crystal  space group  system  experiment  method  remark  result
BaSnO3 (barium metastannate)  Imma, #74  -  BaSnO3 (perovskite, Pm-3m): band gap 3.1 eV  PBEsol+D3(BJ)  -  calculated widest gap near the Fermi level 0.989 eV; calculated gap between filled and empty levels 0.989 eV
CaMnGe2O7  C2, #5  Pb_Ge defect, site fraction 1/6  -  DFT-LDA  -  calculated widest gap near the Fermi level 0.890 eV; calculated gap between filled and empty levels 0.890 eV
Li3ClI2  Imm2, #44  neutral V_I defect, supercell size: 30 atoms  -  WC  -  calculated widest gap near the Fermi level 2.705 eV; calculated gap between filled and empty levels 0.407 eV
Ba3SrTa2O9  P-3m1  Ge substituting for Ta, 1 in 4  -  HSE  -  calculated widest gap near the Fermi level 4.414 eV; calculated gap between filled and empty levels 0.000 eV; net spin moment of the cell 1 μB; largest spin moment on one atom 0.262 μB
ordered AlAs0.2Sb0.8  Imm2, #44  neutral V_Sb defect (site 1 of 2), supercell size: 50 atoms  -  r²SCAN  -  calculated widest gap near the Fermi level 0.332 eV; calculated gap between filled and empty levels 0.261 eV
brownmillerite-type C2A  -  Hg_Al defect (4-fold site), site fraction 1/8  -  r²SCAN  doubtful: the moment doesn't fit the electron count, so bands are partly filled on this k-mesh  calculated widest gap near the Fermi level 3.471 eV; calculated gap between filled and empty levels 0.000 eV
thortveitite (Sc2Si2O7)  C2/m  Gd substituting for Sc, 1 in 8  -  DD-r²SCANH  -  calculated widest gap near the Fermi level 8.165 eV; calculated gap between filled and empty levels 8.165 eV; net spin moment of the cell 7 μB; largest spin moment on one atom 6.944 μB
Ga4PAs3  P3m1  neutral P-on-As antisite (site 2 of 6), 48-atom cell  Ga4PAs3 (alloy, F-43m): band gap 1.72 eV (film, photoluminescence)  HSE  -  calculated widest gap near the Fermi level 1.360 eV; calculated gap between filled and empty levels 1.360 eV